Simulation summary

[RPBE] braunite Mn7O12Si: heat of formation = -1.70 eV/atom; vs observed: formation enthalpy = -4261 kJ/mol (braunite, powder, 298.15 K, phase equilibrium with third-law analysis)
[r²SCAN] Au2Zr (I4/mmm, no. 139): heat of formation = -0.64 eV/atom
[r2SCAN0] Ba3Cr2O8 (barium chromate(V)) (R-3m, no. 166): local spin moment on Cr = 0.78 Bohr magnetons
[r²SCAN] Li (Im-3m): effective isotropic shear modulus μ = 4.45 GPa, tensile modulus (isotropic) = 12.0 GPa, orientation-averaged Poisson's ratio = 0.353, C11 = 14.6 GPa, C12 = 13.2 GPa, C13 = 13.2 GPa; vs observed: shear modulus = 4.24 GPa (bcc, 298 K), Young's modulus = 11.47 GPa (bcc, 83 K), Poisson's ratio = 0.36 (bcc, 298 K), C11 = 13.4 GPa (single crystal), C12 = 11 GPa (single crystal, 300 K, adiabatic)
[PBE0] NASICON-type O12P3RbTi2: K_0 = 133 GPa; vs observed: bulk modulus = 104 GPa (R-3c, single crystal, high-pressure single-crystal XRD)
[PBE0] weissbergite (TlSbS2) (P-1): cell volume per atom = 28.7 Å^3/atom; vs observed: volume = 26.66 Å³/atom (diffraction)
[HSE06+D3] TlGaTe2 (thallium gallium telluride) (I4/mcm, no. 140): calculated electronic band gap = 0.62 eV; vs observed: band gap = 0.84 eV (thermal gap from electrical transport)
[r2SCANh] Be4Si2O7(OH)2 (Cmc21): cell volume per atom = 8.8 Å^3/atom; vs observed: volume = 8.94 Å³/atom (diffraction)
[revTPSS] C15 Cr2Nb: local spin moment on Nb = 0.00 Bohr magnetons, local spin moment on Cr = 0.00 Bohr magnetons
[PBE0] pyrite-type rhodium diselenide (Pa-3, no. 205): calculated electronic band gap = 0.00 eV; vs observed: RhSe2 (IrSe2 structure, Pnma): optical gap = 0.6 eV (polycrystal, n-type)
[PBEsol] BaO12Sm2Ti4 (Pm, no. 6): a-axis lattice constant = 12.135 angstrom, b lattice parameter = 7.588 angstrom, c-axis length = 22.315 angstrom, lattice parameter β = 90.35 deg
[r²SCAN] BaNd2O10Ti3 (P2_1/m, no. 11) (remark: it relaxed far from the starting structure; 4f levels left out): calculated electronic band gap = 2.79 eV